Task: estimate the PET-OMat-S (machine-learned potential) result for the Hf-V-Ni compound HfVNi4 in Pmmn.
Answer: average volume per atom 13 Å^3/atom

Q: What does SCAN give for radium bismuth oxide (RaBi2O6) in P-31m?
A: The average volume per atom is 18 Å^3/atom.

Q: What does vdW-DF2 give for A15 trivanadium silicide in Pm-3n (uniaxial strain ε = -0.75% along [111])?
A: The average volume per atom is 14 Å^3/atom.
Measurements on unstrained V3Si (Pm-3n) find a volume of 13.15 Å³/atom (diffraction).

Task: estimate the MACE-MPA-0 (machine-learned potential) result for the Co-Pt-Ni compound Co3PtNi4 in P4/mmm.
Answer: average volume per atom 12 Å^3/atom

Q: What does DFT (PBEsol) give for the Ti-W-Al compound Ti6W5Al in Immm (uniaxial strain ε = -3% along [100])?
A: The average volume per atom is 15 Å^3/atom.

Q: What does HSE06+D3(BJ) give for C4H4N6S2 in C2/c (at 4 GPa)?
A: The average volume per atom is 10 Å^3/atom.
Measurements on C4H4N6S2 (C2/c) at ambient pressure find a volume of 11.82 Å³/atom (293 K, diffraction).

Task: estimate the r²SCAN+D3(BJ) result for SbSe2 in C2/m ((001) biaxial strain, ε = +3%).
Answer: average volume per atom 30 Å^3/atom

Task: estimate the r2SCAN meta-GGA result for Ti2Cu2GeSiSb2 in P-4m2.
Answer: average volume per atom 17 Å^3/atom

Task: estimate the DFT-LDA result for the Pu-Rh compound PuRh3 in Pm-3m ((111) biaxial strain, ε = +3.6%).
Answer: average volume per atom 15 Å^3/atom
Measurements on unstrained PuRh3 (Pm-3m) find a volume of 16.11 Å³/atom (diffraction).

Task: estimate the DFT (PBEsol) result for silver scandium aluminum oxide (Ag2ScAlO4) in P2/m.
Answer: average volume per atom 12 Å^3/atom

Task: estimate the r2SCAN meta-GGA result for the Nb-Mn-Pt-Al compound NbMnPtAl in F-43m.
Answer: average volume per atom 16 Å^3/atom

Task: estimate the rVV10 result for C3H6Cl6Si3 in P-1 (at 0.5 GPa).
Answer: average volume per atom 16 Å^3/atom
Experimentally, C3H6Cl6Si3 (P-1) at ambient pressure has a volume of 17.37 Å³/atom (293 K, diffraction).

Task: estimate the rev-vdW-DF2 result for Ga2B2N3As in P3m1 (at 2 GPa).
Answer: average volume per atom 12 Å^3/atom

Q: What does r2SCAN meta-GGA give for BaTiS4 in C2/c?
A: The average volume per atom is 28 Å^3/atom.

Q: What does HSE06 hybrid DFT give for scandium chromium nitride (Sc3CrN) in Pm-3m (remark: not the ground state)?
A: The average volume per atom is 18 Å^3/atom.

Task: estimate the r2SCAN meta-GGA result for cobalt germanide (Co3Ge) in Cmcm (spin-polarized, FM) (remark: doubtful: it relaxed to a cell whose proportions differ from the given one's by over 8%).
Answer: average volume per atom 11 Å^3/atom

Task: estimate the MEAM (force field) result for the Mn-Co-Ni compound MnCoNi6 in Pmm2.
Answer: average volume per atom 11 Å^3/atom

Task: estimate the rVV10 result for Na2H11PO8 in Pmn21.
Answer: average volume per atom 10 Å^3/atom
In experiments on Na2H11PO8 (Pmn21), the volume is 9.40 Å³/atom (diffraction).

Q: What does DFT (PBEsol) give for cesium hafnium iodide (CsHfI3) in P6_3/mmc?
A: The average volume per atom is 37 Å^3/atom.

Task: estimate the r2SCAN meta-GGA result for yttrium nitride (Y5N) in R-3m (uniaxial strain ε = -1.5% along [1-100]).
Answer: average volume per atom 27 Å^3/atom

Task: estimate the r2SCAN meta-GGA result for the Zr-Pt compound ZrPt7 in I4/mmm.
Answer: average volume per atom 16 Å^3/atom

Q: What does r2SCAN meta-GGA give for hafnium molybdenum phosphide (HfMo6P4) in P-6m2 (at 3 GPa)?
A: The average volume per atom is 15 Å^3/atom.

Task: estimate the r2SCAN meta-GGA result for calcium bismuth oxide (Ca5Bi2O2) in P4/mmm.
Answer: average volume per atom 24 Å^3/atom

Task: estimate the PET-OMat-S (machine-learned potential) result for Ge6SSe4Te in Cm (at 4.5 GPa).
Answer: average volume per atom 22 Å^3/atom